Calculated properties

Crystal & Space group & System & Functional & Remark & Theoretical minimum direct energy gap [eV] & observed \\
\hline
W2Se3Te & - & sheet, -2% biaxial strain in its plane & LDA+SOC & - & 1.119 & - \\
B1 N2 Sc1 & Cm & ε$_{biax}$ = +2.4% in the (100) plane, all other strains zero & DFT-PBE & - & 0.623 & - \\
Pb4SSe3 & P-6m2 & - & r2SCANh & - & 1.919 & - \\
Al2 Ga1 Sb3 & P3m1 & at a pressure of 4 GPa & PW91 & - & 0.775 & - \\
Hg1 Te5 Zn4 & Imm2 & - & PBE0@PBE & - & 1.994 & - \\
As1 Cl1 Mg1 Zn1 & - & atomically thin sheet, in-plane ε$_{xx}$ = ε$_{yy}$ = -0.5% & DFT-HSE06 & - & 1.984 & - \\
Se1 Te1 Zn2 & P2 & - & DFT-PBE & - & 0.491 & ZnSe0.5Te0.5 (alloy, F-43m): band gap = 2.3 eV \\
Ca2 O6 Pb1 Zr1 & Fm$\bar{3}$m & - & DFT-HSE06 & - & 4.549 & - \\
beta-Si$_3$N$_4$ & - & -3% [1$\bar{1}$00] uniaxial strain & PBE0@PBE & - & 6.591 & unstrained Si3N4 (cubic spinel, Fd-3m): band gap = 4.8 eV (powder, soft X-ray absorption and emission spectroscopy) \\
Be1 Cd1 S1 Se1 & P3m1 & - & DFT-PBE & - & 1.145 & - \\
Pb1 Te2 Zn1 & P3m1 & - & DFT-PBE & - & 1.359 & - \\
B1 AgCl & - & - & DFT-r2SCAN & - & 3.534 & smallest direct gap = 5.1 eV (roughly, at an unstated temperature, from the absorption edge) \\
orthorhombic Cs4HFBr2 & Cmmm & in the unit cell of Cs4HFI2 & DFT-PBE & - & 3.086 & - \\
GeSiO4 & F-43m & - & PBE+SOC & - & 4.276 & - \\
Mo1 Te4 W1 & - & atomically thin sheet, in-plane ε$_{xx}$ = ε$_{yy}$ = +2% & DFT-r2SCAN & - & 0.950 & - \\
orthorhombic perovskite KNbO$_3$ & - & +1% [100] uniaxial strain & GW (G₀W₀@LDA) & - & 4.458 & - \\
Ba1 O1 Pb1 S1 & R3m & -2% [0001] uniaxial strain & DFT (LDA) & - & 1.756 & - \\
MgCr2O4 & Cmc21 & - & vdW-DF-C09 & - & 1.368 & MgCr2O4 (Fd-3m): band gap = 2.98 eV (nanostructure) \\
K2 Nb1 O6 Sb1 & P4/mmm & biaxial ε$_∥$ = -2.4%, (001) plane & DFT-r2SCAN & - & 2.193 & - \\
Cd1 P4 & P4$_1$2$_1$2 & - & HSE06@PBE & - & 1.726 & Cd1 P4 (P21/c): band gap = 0.91 eV \\
Ca2 H1 N1 & P$\bar{3}$m1 & -1% [0001] uniaxial strain & DFT-PBEsol & - & 1.778 & - \\
4H-Ge & - & at a pressure of 8 GPa & PBE+D3(BJ) & - & 0.227 & - \\
InGa3Se4 & P3m1 & +1.2% uniaxial strain along [11-20] & HSE06+D3(BJ) & - & 1.272 & - \\
zinc-blende AlN & - & +2.4% [111] uniaxial strain & GW (G₀W₀@PBE) & - & 5.299 & AlN (F-43m): smallest direct gap = 5.93 eV (film, spectroscopic ellipsometry) \\
Ge1 S1 & - & atomically thin sheet & revPBE & - & 1.992 & - \\
Li2SbNbS6 & R3 & - & HSE06@PBE & - & 1.077 & - \\
O9 Sr3 Ti2 Zr1 & P$\bar{3}$m1 & [11$\bar{2}$0], [0001] shear strain component = +1.5% & WC & - & 2.367 & - \\
O4 Sn3 Zn1 & I4mm & +2% [001] uniaxial strain & PBE+U+D3(BJ)-ATM & doubtful: the k-points may have missed a band edge, or a crossing of bands & 1.983 & - \\
PbNiHfO4 & I4mm & - & SCAN & - & 0.611 & - \\
Ca2 Cd1 O4 Zn1 & Pmm2 & - & DFT-PBEsol & - & 2.506 & - \\
Al1 B2 In1 N4 & P3m1 & - & DFT-PBEsol & doubtful: the gap is so narrow that the bands may be crossed or inverted & 0.021 & - \\
Al1 Ga1 N2 & P3m1 & biaxial ε$_∥$ = -2.4%, (0001) plane & DFT-PBE & - & 2.783 & - \\